When Fe2O3 (hematite (corundum type), R-3c) is measured, the band gap is 2.0 eV (literature experiment).
Q: What does G0W0 from HSE06 give for post-perovskite iron sesquioxide?
A: The G0W0/HSE06 lowest spin-allowed direct bandgap is 2.80 eV, the energy separation between spin-up and spin-down conduction band minima from one-shot GW on HSE06 is 0.23 eV, the HSE06+G0W0 band gap is 2.61 eV and the exchange splitting of the valence band maximum from G0W0 on top of HSE06 is 0.38 eV.

Task: estimate the HSE06 hybrid DFT result for Na$_{2}$ZrS$_{3}$ [P2$_{1}$/m, #11].
Answer: calculated smallest valence-to-conduction band separation at the same k-point 2.27 eV

Task: estimate the r2SCAN meta-GGA result for LaMnON [Pmmn, #59].
Answer: site magnetic moment (max.) 3.65 μB, magnetization 0.00 T and energetic preference for ferromagnetism over the lowest-lying alternative ordering -419 meV per magnetic atom

Q: What does r2SCAN+D4 give for Hg$_{5}$O$_{4}$Cl$_{2}$ [P-1, #2]?
A: The magnetization M is 0.00 Bohr magnetons per atom.